Computed values

At the HSE06 level, CaHfN2 in R-3m shows a calculated least direct gap of 2.31 eV. At the HSE06 level, RhTeCl in P63mc shows a band gap by HSE06 of 1.60 eV. Measurements on RhTeCl (Cm) find a band gap of 0.7 eV (295 K, transmission EELS onset). According to r2SCAN+U+rVV10, MoReCl7 in Cmc21 has a magnetic moment of 0.00 μB per atom. At the HSE06 level, As2TeSe2 in No. 8 shows a calculated band gap of 0.89 eV. Experiment gives As2TeSe2 (amorphous) an optical gap of 1.01 eV (optical absorption edge). According to PBE, K2NiBi2 in Cmcm has a size of the spin polarisation at Fermi level of 74 % and a lead of parallel spins over the best other order of 2 meV per magnetic atom. According to r2SCAN with independent particles and HSE06's gap, at 589 nm, RbCd(CO3)F in No. 188 (gap: HSE06, wavelength: 589, thickness: 500) has a refractive index at 589 nm, if that lies below the direct gap of 1.61 and a birefringence at 589 nm, if that lies below the direct gap of 0.116. At the HSE06 level, Ti4Ru7Sn4 intermetallic in No. 215 shows a calculated band gap of 0.00 eV. At the HSE06 level, KLiTiS3 (potassium lithium titanium sulfide) in No. 15 shows a calculated least direct gap of 2.04 eV. At the r2SCAN level, KPd2As (potassium palladium arsenide) in No. 166 shows a formation energy of -0.37 eV per atom. At the HSEsol level, β-lithium antimonide shows a calculated least direct gap of 3.22 eV, a density of 3.48 g/cm³ and an energy above competing phases of -85 meV/atom. In experiments on Li3Sb (Fm-3m), the density is 3.29 g/cm³ (β). In experiments on Li3Sb (Fm-3m), the smallest direct gap is 3.1 eV (film, optical). At the r2SCAN+U+rVV10 level, TiMoCl6 (titanium molybdenum chloride) in No. 149 shows a largest atomic moment of 2.13 μB, a magnetisation of 0.00 T and a lead of parallel spins over the best other order of -3 meV per magnetic atom. According to r2SCAN, MnFeO4 in P312 has a calculated band gap of 0.00 eV. At the r2SCAN+rVV10 level, lithium aluminum disulfide (LiAlS2) in No. 33 shows a density of 2.07 g/cm³, an energy above competing phases of -77 meV/atom and a cohesive energy of 4.35 eV/atom. At the r2SCAN+rVV10 level, RbGeH3 in R3m shows a magnetic moment of 0.00 μB per atom. At the r2SCAN+U level, LiNbO3-type FeScO3 in R3c shows a volume of 10.9 Å³ per atom. According to r2SCAN+rVV10, Ag3CuF6 (silver copper fluoride) in No. 148 has a lead of parallel spins over the best other order of -20 meV per magnetic atom. According to r2SCAN+U, FeTcF7 (iron technetium fluoride) in No. 2 has a formation energy of -2.42 eV per atom. At the HSE06 level, NaLa2AuO4 in C222 shows a calculated band gap of 1.93 eV. According to r2SCAN+rVV10, Tl2HfI6 (thallium hafnium iodide) in No. 128 has a calculated band gap of 2.31 eV. At the r2SCAN level, Eu2CrO4 in I4/mmm shows a density of 7.87 g/cm³, an energy above competing phases of -60 meV/atom, a cohesive energy of 5.76 eV/atom and a states at Fermi level of 1.32 per eV per atom. According to PBE, GdPdSb (gadolinium palladium antimonide) in No. 186 has a volume of 23.2 Å³ per atom. At the PBE level, Eu2VO4 in I4/mmm shows a formation energy of -2.82 eV per atom. According to r2SCAN+rVV10, Na6PdI8 (sodium palladium iodide) in No. 225 has a density of 4.14 g/cm³ and a cohesive energy of 2.71 eV/atom. According to G₀W₀@r2SCAN, KHSO5·H2O in C2/c has a calculated excess of the least direct gap over the band gap by G0W0, before the exciton of 0.00 eV. At the r2SCAN level, Ta3W4Mo2As (tantalum tungsten molybdenum arsenide) in No. 129 shows a formation energy of -0.17 eV per atom. According to r2SCAN, KSrNbTcO6 in P4mm has a formation energy of -2.61 eV per atom. At the GW (G₀W₀@r2SCAN) level, RbAuSe in Cmcm (start: r²SCAN) shows a calculated band gap of 3.39 eV. According to r2SCAN, Sc3In5Sn4 intermetallic in No. 47 has a density of 7.04 g/cm³, an energy above competing phases of 44 meV/atom, a cohesive energy of 3.43 eV/atom and a states at Fermi level of 0.40 per eV per atom. At the HSE06 level, ArFeF4 in P21/c shows a calculated band gap of 2.71 eV. At the r2SCAN level, SrMgBi intermetallic in No. 139 (spin-restricted) shows a density of 5.67 g/cm³, a cohesive energy of 2.67 eV/atom and a states at Fermi level of 0.20 per eV per atom. At the PBE level, Cs2CrSe2 (cesium chromium selenide) in No. 63 shows a calculated least direct gap of 1.16 eV. At the r2SCAN+rVV10 level, Cs3SbBr6 in No. 167 shows a volume of 42.6 Å³ per atom.